First-principles data

MgSc2FeSn3 [Pnma]
functional: DFT-PBE
atomic volume: 22.1 Å^3/atom

tin [Pm-3m]
functional: DFT-PBEsol
atomic volume: 28.0 Å^3/atom
experiment: Sn (I41/amd): volume = 27.06 Å³/atom (298 K, diffraction)